CsH2PO2 (Pnma): calculated and measured properties

### Volume
| source | value | notes |
|---|---|---|
| DFT (r2SCAN) | 18.5 Å³/atom | calculated |
| hybrid DFT (HSE06) | 19.63 Å³/atom | calculated |
| DFT-PBEsol | 18.4 Å³/atom | calculated |
| expt. | 18.31 Å³/atom | 298 K, diffraction |